HSE03 predicts that a sheet of InSe (R3m) (3 layers) has a calculated smallest direct gap of 1.412 eV. Experiment gives bulk InSe (rhombohedral, R3m) a smallest direct gap of 1.35 eV.
HSE06@PBE gives rhombohedral Bi2Se3 (R-3m) a calculated smallest direct gap of 0.753 eV. Experimentally, Bi2Se3 (R-3m) has a band gap of 0.27 eV (tetradymite, 298 K).
r²SCAN+D3(BJ) predicts that a (1 0 0) slab of orthorhombic BiCuSCl₂ (No. 63) (8.0 Å film) has a calculated smallest direct gap of 1.063 eV. Experimentally, bulk BiCuSCl2 (Cmcm) has a band gap of 1.44 eV (polycrystal, optical transmission).
r²SCAN+D3(BJ) gives AlSb (F-43m) a calculated smallest direct gap of 2.127 eV. When it is measured, the smallest direct gap is 2.22 eV (300 K).
revPBE+D3(BJ) predicts that Sn3GeSe8 (P2/m) has a calculated smallest direct gap of 0.458 eV.
GGA-PBEsol predicts that a (11-20) slab of rhombohedral ordered Mg₀.₅Zn₀.₅O (No. 166) (6.1 Å film) has a calculated smallest direct gap of 0.905 eV. In experiments on Mg0.5Zn0.5O (alloy, P63mc), the band gap is 4.5 eV (film).
HSE06@PBE predicts that tetragonal BiOCl (P4/nmm) has a calculated smallest direct gap of 4.109 eV. In experiments on BiOCl (P4/nmm), the smallest direct gap is 3.5 eV (298 K, optical absorption).
HSE06@PBE predicts that a (0 1 0) slab of orthorhombic ordered Si₀.₅Sn₀.₅ (No. 38) (16.9 Å film, hydrogen-capped) has a calculated smallest direct gap of 1.339 eV.